Measurements on MgTe (F-43m) find a band gap of 3.5 eV (quoted in the Experimental column of Table 1).
Task: estimate the DD-RSH-CAM result for magnesium telluride in R3m.
Answer: calculated minimum direct energy gap 3.627 eV

Q: What does DFT (r2SCAN) give for In5AlN3P3 in P3m1 (+3.6% shear strain between [0001] and [1-100])?
A: The average nearest-neighbor distance is 2.219 Å, the minimum first-shell coordination distance d_min of N is 1.880 Å and the distance from nitrogen to the furthest atom in its first coordination sphere is 2.276 Å.

Task: estimate the DFT (PBEsol) result for Ca2SiSe4 in Ama2.
Answer: one-third of the trace of the high-frequency dielectric tensor 6.420 and mean long-wavelength refractive index 2.534

Q: What does hybrid DFT (HSE06) give for GaTaO4 in Cmmm (+3% uniaxial strain along [010], other dimensions held)?
A: The calculated minimum direct energy gap is 3.714 eV, the E_strained − E_unstrained is 7.014 meV atom⁻¹ and the uniaxial stress (tension positive) is 6.673 GPa.

Task: estimate the hybrid DFT (HSE06) result for zirconium orthogermanate in Cmmm (+0.8% biaxial strain in the (010) plane).
Answer: distance from germanium to the furthest atom in its first coordination sphere 1.961 Å and out-of-plane strain normal to (010) -0.160 %

Task: estimate the rMS-RPBEl result for InNbO4 in Pnc2 (-1.2% biaxial strain in the (001) plane).
Answer: calculated band gap 3.7 eV

Task: estimate the DFT (r2SCAN) result for MgScIrSi in F-43m.
Answer: mean atomic volume 15 Å³/atom

Task: estimate the r²SCAN+D3(BJ) result for elemental fluorine in Fmmm (at 2 GPa) (remark: doubtful: two programs disagree under rVV10).
Answer: mean atomic volume 12 Å³/atom

Experimentally, unstrained PbO2 (P42/mnm) has a volume of 13.88 Å³/atom (diffraction).
Q: What does CHGNet 0.3.0 (machine-learned potential) give for plumbic oxide in I4/m (-1.5% uniaxial strain along [110])?
A: The mean atomic volume is 18 Å³/atom.

Task: estimate the hybrid DFT (HSE06) result for BaMgO2 in P3121.
Answer: lattice parameter a 5.894 Å, c 6.740 Å, theoretical density 4.757 g/cm³, average nearest-neighbor distance 2.129 Å and mean Mg–neighbor distance (4 nearest neighbors) 1.967 Å

Q: What does r²SCAN+D3(BJ) give for BaSeSO6 in R3?
A: The B0 is 7 GPa.

Task: estimate the HISS result for zinc aluminate in Cmcm.
Answer: average electron effective mass 0.39 m₀

Q: What does DFT (PBEsol) give for HfZr2N in C2?
A: The formation energy per atom is -1.0 eV per atom.

Q: What does DFT-LDA give for RbCdYBr5Cl in P1 (remark: doubtful: it includes the strain energy of another functional's geometry)?
A: The formation energy per atom is -1.8 eV per atom.

Task: estimate the DFT (PBEsol) result for TiPdAu2 in Pmmn.
Answer: DOS near EF (about ±0.2 eV) 0.599 states/eV per atom, G_VRH 65.82 GPa, aggregate Young's modulus Y (VRH) 176.8 GPa, ν (Hill average) 0.343, longitudinal sound speed in the polycrystalline material 4.367 km s⁻¹ and polycrystalline shear wave velocity 2.134 km s⁻¹

Task: estimate the r²SCAN+SOC result for NbCrN in P4/nmm (+1% uniaxial strain along [001]).
Answer: DOS near EF (about ±0.2 eV) 0.360 states/eV per atom, E_strained − E_unstrained 1.556 meV atom⁻¹ and uniaxial stress (tension positive) 4.332 GPa

Q: What does hybrid DFT (HSE06) give for HfMo2TiN2 in Pm (on the lattice of HfZr2TiN2)?
A: The calculated band gap is 0.0 eV.

Task: estimate the DFT (r2SCAN) result for LaYPS in R3m.
Answer: DOS near EF (about ±0.2 eV) 0.339 states/eV per atom, average vF 6.929 10⁵ m/s, direction-averaged ωp 4.635 eV, ħω_p,ab 4.615 eV, unscreened plasma frequency along c 4.673 eV and direction-averaged ρλ 17.80 10⁻¹⁶ Ω m²

Q: What does hybrid DFT (HSE06) give for Cs2PdF6 in P-3m1 (at 5 GPa)?
A: The calculated band gap is 4.3 eV.

Q: What does hybrid DFT (HSE06) give for thortveitite (scandium pyrosilicate) (+1.5% biaxial strain in the (100) plane)?
A: The calculated minimum direct energy gap is 6.386 eV, the E_strained − E_unstrained is 4.366 meV atom⁻¹ and the average in-plane normal stress (+ tensile, − compressive) is 4.044 GPa.

Task: estimate the DFT (PBEsol) result for MgZn2O3 in Immm.
Answer: mean atomic volume 10 Å³/atom

Task: estimate the DFT (PBEsol) result for Mg2PtZn in P6_3/mmc.
Answer: DOS near EF (about ±0.2 eV) 0.440 states/eV per atom, G_VRH 31.85 GPa, aggregate Young's modulus Y (VRH) 85.59 GPa, elastic stiffness constant C11 156.2 GPa, elastic stiffness constant C12 94.27 GPa and elastic stiffness constant C13 48.18 GPa

Task: estimate the PET-OMAD-S (machine-learned potential) result for ZrV5N6 in P-3m1.
Answer: formation energy per atom -1.3 eV per atom

Task: estimate the DFT (r2SCAN) result for CdGa4P4Se in R3m (-0.5% uniaxial strain along [0001]).
Answer: lowest ω_opt(Γ) (< 0 if imaginary) 36.90 1/cm, one-third of the trace of the high-frequency dielectric tensor 9.004 and mean long-wavelength refractive index 3.001

Q: What does optB88-vdW give for Mn6Al2GaSi3 in Immm (remark: doubtful: it includes the strain energy of another functional's geometry)?
A: The formation energy per atom is -0.2 eV per atom.

Task: estimate the MS0 result for InGa3P3As in R3m (-1.5% biaxial strain in the (0001) plane) (remark: doubtful: the differences between the cells may be largely numerical noise or rounding).
Answer: E_strained − E_unstrained 4.077 meV atom⁻¹

Task: estimate the DFT (r2SCAN) result for BeZn2SeTe2 in P3m1.
Answer: formation energy per atom -0.6 eV per atom

In experiments on unstrained AgInO2 (3-layer polytype, R-3m), the band gap is 2.05 eV (powder, diffuse reflectance).
Task: estimate the DFT-LDA result for delafossite AgInO2 in R-3m (-1.2% uniaxial strain along [1-100]).
Answer: calculated band gap 0.3 eV

Task: estimate the DFT (PBEsol) result for Mg2ZnCdPt2O8 in Imm2 (+0.5% uniaxial strain along [010]).
Answer: E_strained − E_unstrained 0.198 meV atom⁻¹ and uniaxial stress (tension positive) 1.106 GPa

Q: What does SOGGA give for CsRb2YI6 in R3 (remark: doubtful)?
A: The hole effective mass (harmonic mean over directions) is 4.964 m₀.

Task: estimate the DFT (PBEsol) result for GeSi3C4 in P-4m2 (-3% uniaxial strain along [001]).
Answer: mean atomic volume 11 Å³/atom

Task: estimate the DFT (r2SCAN) result for Mo2NiAl3 in R-3m (remark: without LO-TO splitting).
Answer: ω_max(Γ) 594 1/cm